Task: estimate the GGA-PBEsol result for trigonal Ge9Si2Sn (P3m1, trigonal).
Answer: volume 23.3 Å³ per atom

Task: estimate the GGA-PBEsol result for monoclinic O10Ta3V (Pm, monoclinic) (at a pressure of 15 GPa).
Answer: volume 12.5 Å³ per atom

Task: estimate the GGA-PBEsol result for CuZn5O6 (P3m1).
Answer: volume 11.7 Å³ per atom

Q: What does PET-MAD-S 1.6 (machine-learned potential) give for LiAsSe2 (C2/m) (started as P-1)?
A: The volume is 22.4 Å³ per atom.
In experiments on LiAsSe2 (Cc), the volume is 21.74 Å³/atom (100 K, diffraction).

Task: estimate the EAM (force field) result for Fe (Im-3m) (-0.8% biaxial strain in the (001) plane).
Answer: volume 11.6 Å³ per atom
In the lab, unstrained Fe (Im-3m) shows a volume of 11.78 Å³/atom (diffraction).

Task: estimate the LDA result for CuPt-type In0.5Ga0.5P (biaxially strained by +1% in the (0001) plane).
Answer: volume 22.6 Å³ per atom

Q: What does GGA-PBEsol give for trigonal FeLi2P2S6 (P312, trigonal)?
A: The volume is 18.0 Å³ per atom.

Task: estimate the rev-vdW-DF2 result for SeI2 (P42/mnm).
Answer: volume 40.7 Å³ per atom

Q: What does GGA-PBE give for monoclinic Hf2N4TiV (P2/m, monoclinic) (biaxially strained by -1.6% in the (001) plane)?
A: The volume is 10.4 Å³ per atom.

Task: estimate the GGA-PBEsol result for orthorhombic BiO6Sr2Ta (Amm2, orthorhombic) (biaxially strained by -2% in the (010) plane).
Answer: volume 16.1 Å³ per atom

Q: What does MACE-MPA-0+D3(BJ) (machine-learned potential) give for trigonal Te (P3121, trigonal) (ε_[1-100] = +2%, uniaxial) (remark: doubtful: it relaxed to a cell whose proportions differ from the given one's by over 8%)?
A: The volume is 30.9 Å³ per atom.
When unstrained Te (P3221) is measured, the volume is 33.77 Å³/atom (diffraction).

Q: What does GGA-PBE give for simple cubic Ge (Pm-3m)?
A: The volume is 19.9 Å³ per atom.
In experiments on Ge (Fd-3m), the volume is 22.63 Å³/atom (diffraction).